First-principles data

* CsRb3Pt2Bi2Sb2 (Amm2), 1 + 1 superlattice: DFT-HSE06 average distance between Sb and its 3 nearest neighbours 2.700 Å
* Co₂FeGa (Fm3̄m): DFT-HSE06 theoretical electronic band gap 0.0 eV; vs observed: band gap 0 eV (metallic, no gap)
* V2FeRu (Pmma), 4 + 4 superlattice: DFT-PBEsol formation energy from the elements -0.2 eV per atom
* AgAuIn₄ (P4/nbm), 1/1 superlattice: PET-MAD-S 1.6 (machine-learned potential) cell volume per atom 22 Å³ per atom
* Cs₂MnCdBr₆ (P6̄m2), 2/2 superlattice: DFT-PBEsol (remark: not the ground state) CBM effective mass 2.72 m0
* YLu (P3̄m1), 2/2 superlattice: MACE-MPA-0 (machine-learned potential) G_VRH 22.94 GPa, Hill-averaged Young's modulus 59.63 GPa, polycrystalline Poisson's ratio ν (Hill average) 0.300, speed of sound (longitudinal, polycrystalline) 3.348 km s⁻¹, polycrystalline shear wave velocity 1.791 km s⁻¹, ΘD (elastic) 190.3 K
* PdCu₃ (I4/mmm): DFT-PBEsol cell volume per atom 12 Å³ per atom; vs observed: PdCu3 (P4/mmm): volume 12.50 Å³/atom (diffraction)
* epsilon-Cu₃Sn (Pmmn): PET-OMat-S (machine-learned potential) formation energy from the elements 0.0 eV per atom; vs observed: formation enthalpy -32.8 kJ/mol, or -0.085 eV/atom (orthorhombic Cu3Ti type)